First-principles data

2H-CdI2 was studied in rVV10, where its shear modulus (Hill average) equals 8.55 GPa, its Young's modulus (Hill average) equals 22.53 GPa and its energy relative to the R-3m structure equals -0.20 meV/atom. In experiments on CdI2 (P-3m1), the shear modulus is 8.51 GPa (CdI2 type, 298 K, Hill average of single-crystal elastic constants, Brillouin scattering). RuFeO2F2 [C2/c, #15] was studied in r²SCAN, where its largest spin moment on one atom equals 4.170 μB. Within revTPSS, Li2Ba2Mg2O5 [P-3m1, #164] (remark: doubtful: it includes the strain energy of another functional's geometry) is found to have an energy of formation of -2.17 eV/atom. Within DFT-LDA, vacancy-ordered double perovskite Rb2PtCl6 [Fm-3m] is found to have a volume of 24.2 Å³/atom. Experiment gives it a volume of 26.81 Å³/atom (diffraction). Ni3FeSi4 [R3, #146] was studied in MACE-MPA-0 (machine-learned potential), where its shear modulus (Hill average) equals 92.49 GPa, its Young's modulus (Hill average) equals 241.3 GPa, its elastic constant C11 equals 326.2 GPa, its elastic constant C12 equals 140.7 GPa, its elastic constant C13 equals 150.3 GPa and its elastic constant C33 equals 315.7 GPa. MnFe3 [P-6m2, #187] was studied in GGA-PBE, where its density of states within about 0.2 eV of the Fermi level equals 1.256 states/eV per atom and its mean Fermi velocity equals 3.074 10⁵ m/s. Within GGA-PBEsol, BaSrP4O12 [P2/m, #10] ([100], [010] shear strain component = +2.25%) is found to have an energy relative to the unstrained cell of 2.107 meV/atom and a shear stress of 2.743 GPa. Within WC, NbP [I41md, #109] (-3% [110] uniaxial strain, lateral dimensions fixed) is found to have an energy relative to the unstrained cell of 21.43 meV/atom and a uniaxial stress, positive in tension of -15.11 GPa.